First-principles data

GGA-PBEsol run on AlGaInSbAs2 (Pm, #6) finished: mean atomic volume = 26.5 A^3/atom
MEAM (force field) run on Al2NiCo (P21, #4) finished: mean atomic volume = 12.5 A^3/atom
GGA-PBEsol run on Al3InAs4 (Cm, #8) finished: mean atomic volume = 24.1 A^3/atom
MACE-MPA-0 (machine-learned potential) run on Ta3Ge2Si4 (C2, #5) finished: mean atomic volume = 15.0 A^3/atom
GFN1-xTB (tight binding) run on Sn5Si3Ge2 (R3m, #160) finished: mean atomic volume = 28.0 A^3/atom
optB88-vdW run on Te (Pm-3m) finished: mean atomic volume = 33.6 A^3/atom [expt.: Te (P3121): volume = 33.99 Å³/atom (diffraction)]
r²SCAN run on Mg4Sn3SiN8 (P3m1) finished: mean atomic volume = 13.1 A^3/atom
GGA-PBE run on MoB4 (Immm, #71) finished: mean atomic volume = 8.5 A^3/atom
r²SCAN run on MgGaInO4 (R3m, #160) finished: mean atomic volume = 11.6 A^3/atom
GGA-PBE run on LuScSbBi (R3m, #160) finished: mean atomic volume = 27.8 A^3/atom
WC run on La5Ca3Sr6 (Pm, #6) finished: mean atomic volume = 41.4 A^3/atom
PBE+D3(BJ) run on CdI2-type HfSe2 finished: mean atomic volume = 24.2 A^3/atom
PET-MAD-S 1.6+D3(BJ) (machine-learned potential) run on MoWS3Se (Cm, #8) finished: mean atomic volume = 18.4 A^3/atom
GFN1-xTB (tight binding) run on GeCSi6 (Cm, #8) finished: mean atomic volume = 19.2 A^3/atom
GGA-PBE run on Ta3Mo2C5 (Immm) finished: mean atomic volume = 10.9 A^3/atom
GGA-PBE run on Nb4Li3NaO12 (R3, #146) finished: mean atomic volume = 11.9 A^3/atom